Computed values

Q: What does r²SCAN give for rock-salt thorium(IV) carbide in Fm-3m?
A: The direction-averaged CLTE at 300 K (full QHA with r2SCAN) is 10.2 10⁻⁶/K and the absolute ratio of negative- to positive-Grüneisen mode contributions to thermal expansion at 300 K, calculated with r²SCAN is 0.00 %.
Measurements on it find a linear thermal expansion coefficient of 6.53 10⁻⁶/K (295 to 1173 K, lattice parameter against temperature).

Q: What does r²SCAN give for TaCo3 in P63/mmc?
A: The direction-averaged CLTE at 300 K (full QHA with r2SCAN) is 10.4 10⁻⁶/K and the absolute ratio of negative- to positive-Grüneisen mode contributions to thermal expansion at 300 K, calculated with r²SCAN is 0.00 %.

Task: estimate the r²SCAN result for NaCl-type magnesium selenide.
Answer: direction-averaged CLTE at 300 K (full QHA with r2SCAN) 19.2 10⁻⁶/K and absolute ratio of negative- to positive-Grüneisen mode contributions to thermal expansion at 300 K, calculated with r²SCAN 0.00 %

Q: What does r²SCAN+rVV10 give for Li26AgBi9 in P63/mcm?
A: The direction-averaged CLTE at 300 K (full QHA with r2SCAN) is 25.3 10⁻⁶/K and the absolute ratio of negative- to positive-Grüneisen mode contributions to thermal expansion at 300 K, calculated with r²SCAN is 10 %.

Task: estimate the r²SCAN result for Y3CuTe5 in Cmcm.
Answer: direction-averaged CLTE at 300 K (full QHA with r2SCAN) 14.9 10⁻⁶/K and absolute ratio of negative- to positive-Grüneisen mode contributions to thermal expansion at 300 K, calculated with r²SCAN 0.00 %